| formula | symmetry | case | method | remark | result | experiment |
|---|---|---|---|---|---|---|
| hexagonal NbWMoC₃ | P6̄m2 | ordered P6̄m2 structure with 0% unlike-atom pairs | GGA-PBE | - | crystal density 10.45 g/cm^3; nearest-neighbor distance averaged over all atoms 2.205 Å; a 2.960 Å; lattice parameter c 17.13 Å | - |
| PdCoNi6 | P4/mmm | - | GGA-PBE | - | crystal density 9.332 g/cm^3; nearest-neighbor distance averaged over all atoms 2.489 Å; a 3.590 Å; lattice parameter c 7.145 Å; mean bond length between the Pd site and its 12 nearest neighbours 2.575 Å | - |
| CdF2 | P6222 | - | GGA-PBEsol | - | crystal density 2.635 g/cm^3; nearest-neighbor distance averaged over all atoms 2.116 Å; a 6.672 Å; lattice parameter c 7.378 Å; mean bond length between the Cd site and its 4 nearest neighbours 2.116 Å | CdF2 (Fm-3m): density = 6.33 g/cm³ (298 K) |
| orthorhombic GaAl₂BN₄ | Fmm2 | - | GGA-PBE | - | crystal density 4.103 g/cm^3; nearest-neighbor distance averaged over all atoms 1.753 Å; a 5.997 Å; b-axis lattice constant 12.02 Å; lattice parameter c 8.556 Å | - |
| cubic ZnGa₂S₄ | Fd3̄m | - | PBE+D3(BJ) | - | crystal density 4.273 g/cm^3; nearest-neighbor distance averaged over all atoms 2.366 Å; a 10.12 Å; shortest Ga nearest-neighbor distance 2.450 Å | ZnGa2S4 (defect chalcopyrite, I-4): density = 3.8 g/cm³ (structure uncertain) |
| fcc Cu | - | - | GGA-PBEsol | - | crystal density 9.371 g/cm^3; nearest-neighbor distance averaged over all atoms 2.516 Å; a 3.558 Å; mean bond length between the Cu site and its 12 nearest neighbours 2.516 Å | density = 8.96 g/cm³ (fc cubic, 293 K), a = 3.62 Å (fcc) |
| monoclinic CdZnNb₂O₇ | C2 | - | GGA-PBEsol | - | crystal density 5.016 g/cm^3; nearest-neighbor distance averaged over all atoms 1.901 Å; a 6.587 Å; b-axis lattice constant 9.054 Å; lattice parameter c 5.358 Å; conventional unit-cell parameter β 99.81 ° | - |
| ZrNb7N8 | Pmmm | - | GGA-PBEsol | - | crystal density 8.325 g/cm^3; nearest-neighbor distance averaged over all atoms 2.183 Å; a 3.112 Å; b-axis lattice constant 6.226 Å; lattice parameter c 8.788 Å; mean bond length between the Zr site and its 6 nearest neighbours 2.221 Å | - |
| orthorhombic Pb₂Zr₂N₃F₃ | Pmmm | - | GGA-PBE | - | crystal density 7.493 g/cm^3; nearest-neighbor distance averaged over all atoms 2.284 Å; a 4.134 Å; b-axis lattice constant 4.254 Å; lattice parameter c 8.768 Å; average F-site bond length (first coordination sphere) 2.509 Å | - |
| trigonal Lu₂Ge₂O₅ | P3̄m1 | - | rVV10 | - | crystal density 7.299 g/cm^3; nearest-neighbor distance averaged over all atoms 2.292 Å; a 3.433 Å; lattice parameter c 12.82 Å; mean bond length between the Lu site and its 3 nearest neighbours 2.125 Å | - |
| Na2BiSbO4 | C2 | C2 order with 67% unlike pairs | GGA-PBE | - | crystal density 5.632 g/cm^3; nearest-neighbor distance averaged over all atoms 2.132 Å; a 17.36 Å; b-axis lattice constant 7.540 Å; lattice parameter c 6.023 Å; conventional unit-cell parameter β 98.62 ° | - |
| CaMn2Ge2 | I4/mmm | - | GGA-PBE | - | crystal density 5.591 g/cm^3; nearest-neighbor distance averaged over all atoms 2.573 Å; a 3.995 Å; lattice parameter c 10.99 Å; mean bond length between the Mn site and its 4 nearest neighbours 2.433 Å | a = 4.153, c = 10.864 Å (270 K, neutron powder diffraction) |
| CoIrAgCu | P3m1 | - | GGA-PBE | - | crystal density 12.50 g/cm^3; nearest-neighbor distance averaged over all atoms 2.591 Å; a 2.708 Å; lattice parameter c 8.833 Å; mean bond length between the Co site and its 12 nearest neighbours 2.630 Å | - |
| auricupride (AuCu₃) | - | - | GGA-PBE | - | crystal density 11.90 g/cm^3; nearest-neighbor distance averaged over all atoms 2.674 Å; a 3.782 Å; mean bond length between the Au site and its 12 nearest neighbours 2.674 Å | a = 3.74 Å (ordered cubic) |
| cubic Zr₅SiN₈ | F4̄3m | - | GGA-PBE | - | crystal density 5.508 g/cm^3; nearest-neighbor distance averaged over all atoms 2.024 Å; a 8.959 Å; average Zr-site bond length (first coordination sphere) 2.204 Å | - |
| orthorhombic SrVP₂ | Cmce | - | r²SCAN | - | crystal density 3.530 g/cm^3; nearest-neighbor distance averaged over all atoms 2.437 Å; a 6.585 Å; b-axis lattice constant 12.88 Å; lattice parameter c 8.901 Å; mean bond length between the P site and its 2 nearest neighbours 2.258 Å | - |
| orthorhombic BePbSeS | Pmm2 | - | GGA-PBEsol | - | crystal density 5.713 g/cm^3; nearest-neighbor distance averaged over all atoms 2.352 Å; a 3.733 Å; b-axis lattice constant 3.947 Å; lattice parameter c 6.457 Å; mean bond length between the Pb site and its 4 nearest neighbours 2.857 Å | - |
| layered LiCoO2 | R-3m | - | GGA-PBEsol | - | crystal density 5.148 g/cm^3; nearest-neighbor distance averaged over all atoms 1.951 Å; a 2.815 Å; lattice parameter c 13.80 Å; mean bond length between the Co site and its 6 nearest neighbours 1.908 Å | density = 5.05 g/cm³ (layered rhombohedral), a = 2.816, c = 14.05 Å (layered α-NaFeO2 type (HT), powder, hydrothermally synthesised, XRD) |
| trigonal Pb₃SeTe₂ | P3̄m1 | - | r²SCAN | - | crystal density 8.018 g/cm^3; nearest-neighbor distance averaged over all atoms 3.185 Å; a 4.537 Å; lattice parameter c 11.10 Å; mean bond length between the Pb site and its 6 nearest neighbours 3.209 Å | - |
| tetragonal Mg₂ZrSnO₆ | P4/mmm | - | LDA | - | crystal density 4.589 g/cm^3; nearest-neighbor distance averaged over all atoms 2.157 Å; a 5.646 Å; lattice parameter c 4.024 Å; mean bond length between the Mg site and its 12 nearest neighbours 2.831 Å | - |
| Hf2ZrSe6 | Immm | - | GGA-PBEsol | - | crystal density 7.580 g/cm^3; nearest-neighbor distance averaged over all atoms 2.738 Å; a 4.902 Å; b-axis lattice constant 6.593 Å; lattice parameter c 12.50 Å; mean bond length between the Se site and its 4 nearest neighbours 2.812 Å | - |
| trigonal InGaNSb | P3m1 | - | r²SCAN | - | crystal density 6.126 g/cm^3; nearest-neighbor distance averaged over all atoms 2.192 Å; a 3.905 Å; lattice parameter c 6.573 Å; average Ga-site bond length (first coordination sphere) 1.941 Å | - |
| trigonal In₃PAs₂ | P3m1 | - | GGA-PBE | - | crystal density 5.091 g/cm^3; nearest-neighbor distance averaged over all atoms 2.629 Å; a 4.321 Å; lattice parameter c 10.59 Å; mean bond length between the In site and its 4 nearest neighbours 2.647 Å | - |
| rhombohedral Sc₅Y₂N₇ | R3̄m | - | GGA-PBE | - | crystal density 4.777 g/cm^3; nearest-neighbor distance averaged over all atoms 2.304 Å; a 3.277 Å; lattice parameter c 56.15 Å; mean bond length between the Y site and its 6 nearest neighbours 2.384 Å | - |
| corundum-type Ti₂O₃ | - | - | GGA-PBEsol | - | crystal density 4.679 g/cm^3; nearest-neighbor distance averaged over all atoms 2.000 Å; a 5.045 Å; lattice parameter c 13.89 Å; mean bond length between the Ti site and its 6 nearest neighbours 2.029 Å | density = 4.6 g/cm³ (trigonal), a = 5.149, c = 13.642 Å (corundum, 298 K) |
| monoclinic MoReC₂Se₂ | P2/m | - | LDA | - | crystal density 8.630 g/cm^3; nearest-neighbor distance averaged over all atoms 2.159 Å; a 5.153 Å; b-axis lattice constant 3.058 Å; lattice parameter c 5.861 Å; conventional unit-cell parameter β 104.8 ° | - |
| ScGa2AlN4 | P-42m | - | GGA-PBEsol | - | crystal density 4.689 g/cm^3; nearest-neighbor distance averaged over all atoms 1.942 Å; a 4.579 Å; lattice parameter c 4.516 Å; mean bond length between the Sc site and its 4 nearest neighbours 2.055 Å | - |
| rhombohedral MoMn | R3̄m | - | GGA-PBEsol | not the ground state | crystal density 9.496 g/cm^3; nearest-neighbor distance averaged over all atoms 2.624 Å; a 2.681 Å; lattice parameter c 12.71 Å; shortest Mo nearest-neighbor distance 2.624 Å | - |
| Ga3AsSb2 | I-4m2 | - | LDA | - | crystal density 5.649 g/cm^3; nearest-neighbor distance averaged over all atoms 2.542 Å; a 4.189 Å; lattice parameter c 17.68 Å; mean bond length between the Ga site and its 4 nearest neighbours 2.562 Å | - |
| trigonal WNb₃Mo₂C₃ | P3m1 | - | r²SCAN | - | crystal density 9.608 g/cm^3; nearest-neighbor distance averaged over all atoms 2.151 Å; a 3.100 Å; lattice parameter c 14.34 Å; mean bond length between the W site and its 3 nearest neighbours 2.130 Å | - |
| tetragonal ordered Sc₀.₇₅Al₀.₂₅N | P4/mmm | - | GGA-PBE | - | crystal density 4.151 g/cm^3; nearest-neighbor distance averaged over all atoms 2.133 Å; a 3.147 Å; lattice parameter c 8.803 Å; mean bond length between the Al site and its 6 nearest neighbours 2.178 Å | - |
| tetragonal LiScNi₂O₄ | P4/mmm | - | GGA-PBE | - | crystal density 4.806 g/cm^3; nearest-neighbor distance averaged over all atoms 1.994 Å; a 3.671 Å; lattice parameter c 5.981 Å; mean bond length between the Ni site and its 4 nearest neighbours 1.868 Å | - |